Ga2AsSb (P3m1, #156)
functional: LDA
near-Fermi-level density of states (DOS, window half-width ≈ 0.2 eV): 0.038 states/eV per atom

MgZn3O4 (P-43m, #215)
functional: PBE
computed electronic band gap: 1.27 eV
measured: MgZn3O4 (alloy, P63mc): band gap = 3.83 eV (film, optical absorption)

FeNi2 (I4/mmm, #139)
functional: PBEsol
compression modulus: 210 GPa

WMoSTe3 (Cm, #8), freestanding sheet, 2L
functional: PBE+D3(BJ)
remark: doubtful
ionization energy: 5.06 eV